Formula & Symmetry & System & experiment & Functional & Remark & Result \\
\hline
S1 Se3 Sn1 Zr1 & P3m1, #156 & +2.4% (0001) biaxial strain & - & GGA-PBEsol & - & CBM effective mass 0.44 m_0 \\
sodium lithium tantalum oxide (NaLiTa$_2$O$_6$) & R3, #146 & - & - & GGA-PBEsol & doubtful & hole effective mass (harmonic mean over directions) 2.633 m_0 \\
Ge1 Ru4 Si3 & R3, #146 & in the Ni$_4$GeSi$_3$ lattice & - & GGA-PBEsol & - & ⟨d$_{NN}$⟩ 2.330 angstrom; average nearest-neighbor distance at the 13-coordinate Ru site 2.585 angstrom \\
Ga5AlN6 & P3m1 & -1.5% biaxial strain in the (0001) plane, other dimensions held & - & GGA-PBEsol & - & ⟨d$_{NN}$⟩ 1.912 angstrom; shortest Al–neighbor distance in the first coordination shell 1.883 angstrom; maximum first-shell bond length around aluminum 1.896 angstrom \\
Al2 As1 Sb1 & P3m1, #156 & - & - & DFT-LDA & - & bulk elastic modulus 64 GPa \\
gallium aluminum oxide (GaAlO$_3$) & R-3c, #167 & at a pressure of 2.5 GPa & - & GGA-PBEsol & - & unit-cell parameter a 4.936 angstrom; lattice parameter c 12.95 angstrom; mass density 5.274 g/cm^3; ⟨d$_{NN}$⟩ 1.839 angstrom; average nearest-neighbor distance at the 3-coordinate Ga site 1.823 angstrom \\
intermetallic MnFe$_2$Pt$_4$Ni$_5$ & Pmm2, #25 & +1% (100) biaxial strain & - & DFT-LDA & - & volume 12.2 Å³/atom \\
intermetallic WTaAl$_{10}$ & P312, #149 & - & - & SevenNet-l3i5 (machine-learned potential) & - & volume 15.7 Å³/atom \\
SnSiSe4 & P2 & - & - & PBE+D3(BJ) & - & volume 27.6 Å³/atom \\
intermetallic MoFeAl$_6$ & C2/m, #12 & +2.4% biaxial (100) strain at constant perpendicular cell length & - & MACE-MPA-0 (machine-learned potential) & - & energy relative to the unstrained structure 15.29 meV per atom; half-trace of the in-plane stress tensor (compression negative) 6.759 GPa \\
As2 Hf1 Li5 N1 & P4/mmm, #123 & - & - & MACE-MPA-0 (machine-learned potential) & - & lowest q = 0 optical phonon frequency ν$_{opt}$ (minus sign if imaginary) -125.2 cm^-1 \\
tantalum tin sulfide (TaSnS$_2$) & P6$_3$/mmc, #194 & - & - & GGA-PBE & - & heat of formation -0.93 eV per atom \\
cobalt nickel silicide (CoNiSi$_4$) & R-3m, #166 & [11-20] axis strained uniaxially by +1% & - & GGA-PBEsol & - & density of states within about 0.4 eV of the Fermi energy 0.206 states/eV per atom; energy relative to the unstrained structure 0.878 meV per atom; σ$_{uniaxial}$ (tensile > 0) 2.253 GPa \\
CdCl2-type nickel chloride & - & +2% (0001) biaxial strain & unstrained NiCl2 (R-3m): band gap 4.7 eV & HSE06 hybrid DFT & - & computed electronic band gap 4.12 eV \\
intermetallic Nb$_2$CuAl & Pmmm, #47 & - & - & WC & - & density of states within about 0.2 eV of the Fermi energy 0.654 states/eV per atom; average band velocity magnitude at E$_F$ 3.832 10⁵ m/s \\
gamma-TiAl & P4/mmm & - & - & MS2 & - & density of states within about 0.2 eV of the Fermi energy 0.811 states/eV per atom; average band velocity magnitude at E$_F$ 3.981 10⁵ m/s \\
NaCl-type strontium sulfide & - & - & volume 27.27 Å³/atom (diffraction) & rSCAN & - & volume 27.5 Å³/atom \\
GeSi2 & I-4m2 & +1% uniaxial strain along [001] & - & Tersoff (force field) & - & energy relative to the unstrained structure 0.662 meV per atom; σ$_{uniaxial}$ (tensile > 0) 1.024 GPa \\
copper mercury hafnium sulfide (Cu$_2$HgHfS$_4$) & I-42m, #121 & - & - & GGA-PBEsol & - & θ$_D$^el 192.6 K \\
intermetallic Ag$_6$ZnSn & Pmm2, #25 & +2.4% biaxial (100) strain at constant perpendicular cell length & - & AM05 & - & density of states within about 0.2 eV of the Fermi energy 0.331 states/eV per atom \\
GeSe (germanium selenide) & - & 2D form, biaxial in-plane strain ε = +3% & - & HSE06@PBE & - & computed electronic band gap 1.52 eV \\
intermetallic RuAl$_2$ & I4/mmm, #139 & at a pressure of 10 GPa & - & GGA-PBEsol & - & lowest q = 0 optical phonon frequency ν$_{opt}$ (minus sign if imaginary) 282.3 cm^-1 \\
aluminum gallium arsenide (Al$_2$Ga$_3$As$_5$) & R3m, #160 & - & - & GFN1-xTB (tight binding) & - & volume 23.1 Å³/atom \\
monoclinic ordered SnS0.25Se0.25Te1.5 & Pm & on the lattice of Mo4SSeTe6 & - & rev-vdW-DF2 & - & ⟨d$_{NN}$⟩ 2.797 angstrom; average nearest-neighbor distance at the 6-coordinate Sn site 2.991 angstrom \\
Mg4CdZnO6 & P2/m & - & - & WC & doubtful: it includes the strain energy of another functional's geometry & heat of formation -2.21 eV per atom \\
C1 Hg2 Na2 Te1 & P-6m2, #187 & - & - & LDA (VWN) & - & density of states within about 0.2 eV of the Fermi energy 0.421 states/eV per atom \\
CdSn2ZnO4 & P4/nmm & - & - & r2SCAN+D3(BJ) & - & volume 15.2 Å³/atom \\
C2 Si1 Ti1 & P3m1, #156 & - & - & GGA-PBEsol & - & heat of formation -0.11 eV per atom \\
barium zinc bismuth antimonide (Ba$_2$ZnBiSb) & Ima2, #46 & -1.2% (100) biaxial strain & - & GGA-PBE & - & maximum first-shell bond length around bismuth 2.876 angstrom; relative change in the (100) interplanar spacing 0.565 % \\
HgS (mercury sulfide) & P6$_3$mc, #186 & +2.25% (0001) biaxial strain & unstrained HgS (red HgS, P3121): band gap 2.1 eV & WC & - & computed electronic band gap 0.00 eV \\
As1 Ga1 In1 P1 & R3m, #160 & - & - & SevenNet-l3i5 (machine-learned potential) & - & lowest q = 0 optical phonon frequency ν$_{opt}$ (minus sign if imaginary) 67.37 cm^-1 \\
tantalum tungsten nitride (TaWN$_2$) & Pmm2, #25 & +1% (010) biaxial strain & - & GGA-PBE & - & density of states within about 0.2 eV of the Fermi energy 0.397 states/eV per atom; average band velocity magnitude at E$_F$ 5.053 10⁵ m/s \\